First-principles data

Within WC, ZnAu [P4/mmm] (on the lattice of TaAu) is found to have a density of states within about 0.2 eV of the Fermi level of 0.310 states/eV per atom and a mean Fermi velocity of 11.49 10⁵ m/s.

Within DFT (PBEsol), PbZnS2 [P3m1, No. 156] is found to have a volume of 25.4 Å³ per atom.

Within r2SCAN+D3(BJ), C8H4Cl2N2 [C2/c] (at 2 GPa) is found to have a volume of 10.6 Å³ per atom. Experiment gives C8H4Cl2N2 (C2/c) at ambient pressure a volume of 12.25 Å³/atom (120 K, diffraction).

Within HSE06 hybrid DFT, La3TiO4Cl5 [Pnma, No. 62] is found to have a calculated band gap of 5.15 eV.